Computed values

## zinc-blende GeSi in F-43m
r2SCAN+rVV10 results
net magnetization: 0.00 μ_B/atom

## tetragonal KAlH4 (potassium alanate) in P4/mmm
r²SCAN results
E_form: -0.24 eV atom⁻¹
experimental value: KAlH4 (Pnma): formation enthalpy = -166.6 kJ/mol